DFT results

1. monoclinic Na2 O3 Zn2 (P21/c): HSE06@PBE calculated band gap 2.80 eV
2. rhombohedral Al1 S3 Y1 (R-3c): HSE06@PBE calculated band gap 2.39 eV
3. tetragonal pentatantalum trisilicide, +1% (001) biaxial strain, out-of-plane dimension fixed: GGA-PBE density of states within about 0.4 eV of the Fermi level 0.360 states/eV per atom
4. orthorhombic ordered Ge0.25Si0.75O2 (Pmmm), under an applied pressure of 15 GPa: DFT-LDA electron effective mass 0.57 m_e
5. InGaAsP (Cm), -2% biaxial strain in the (010) plane: SCAN hole mass (harmonic mean over directions) 0.138 m_e
6. tetragonal Bi1 Br2 F2 Na1 (P4mm): GGA-PBE (remark: doubtful) shortest distance from Na to its first shell of neighbours 2.538 Å, longest distance from Na to its first shell of neighbours 2.538 Å
7. BaIn2Al2 (Imm2), +3.6% biaxial strain in the (001) plane: PBEsol+SOC calculated band gap 0.00 eV
8. monoclinic Al1 B3 Cr1 (Cm), (001)-plane biaxial strain: -2%: GGA-PBE energy relative to the unstrained cell 11.76 meV/atom, mean in-plane stress, positive in tension -10.60 GPa
9. orthorhombic B4 Cr1 Fe1 Sc2 (Pmmn): GGA-PBE volume 11.4 Å³/atom
10. trigonal Al1 As5 Bi1 Ga5 (P3m1): GGA-PBE formation energy -0.27 eV/atom
11. orthorhombic Al4 Cu1 Ti1 (Amm2): GGA-PBE density of states within about 0.2 eV of the Fermi level 0.335 states/eV per atom
12. tetragonal Ca1 Mg1 S2 (P4/mmm): GGA-PBEsol lowest optical phonon at the zone centre (negative if imaginary) 113.7 cm⁻¹
13. Mg2GePBr3 (P4/mmm): PBE+D3 (remark: doubtful) density of states within about 0.2 eV of the Fermi level 0.108 states/eV per atom
14. tetragonal ordered Hf0.25Zr0.75O2 (P-4m2): GW (G0W0@PBEsol) calculated band gap 5.79 eV
15. rhombohedral Ag1 F2 Li1 (R-3m), ε_[1-100] = -1%, uniaxial: GGA-PBE energy relative to the unstrained cell 0.242 meV/atom, uniaxial stress, positive in tension -0.627 GPa
16. hexagonal antimony (P6/mmm): r²SCAN volume 28.7 Å³/atom [expt.: Sb (R-3m): volume 30.21 Å³/atom (299 K, diffraction)]
17. monoclinic As1 Bi3 Se1 Te5 (Cm), with the lattice vectors of Bi3SbSeTe5: DFT-LDA calculated band gap 0.17 eV
18. tetragonal BaTiO3 (P4mm), -2.4% biaxial strain in the (001) plane: GGA-PBE calculated band gap 1.83 eV [expt.: BaTiO3 (P4mm): band gap 3.2 eV (undoped)]
19. NbNiSi4 (F222), at 6 GPa: PET-MAD-S 1.6 (machine-learned potential) volume 13.0 Å³/atom
20. trigonal Ag1 Co1 F6 Y1 (P321): r²SCAN magnetic moment 0.33 μB/atom
21. trigonal C4 Ge4 Si7 Sn1 (P3m1): revTPSS (remark: doubtful: it includes the strain energy of another functional's geometry) formation energy 0.32 eV/atom
22. tetragonal potassium tetrafluorogallate (I-4m2): PET-MAD-S 1.6+D3(BJ) (machine-learned potential) volume 15.4 Å³/atom [expt.: KGaF4 (Pnma): volume 14.56 Å³/atom (diffraction)]
23. rock-salt LiBr (Fm-3m), +5.4% shear strain between [001] and [110]: GGA-PBEsol mean electronic relative permittivity 3.547, long-wavelength refractive index (mean over directions) 1.883 [expt.: unstrained LiBr (Fm-3m): electronic permittivity 3.16 (293 K), refractive index 1.784 (at 589.3 nm)]
24. orthorhombic ordered Zr0.5Ti0.5O2 (Pmn21), (010)-plane biaxial strain: +0.8%: rigid-ion Morse (force field) volume 19.4 Å³/atom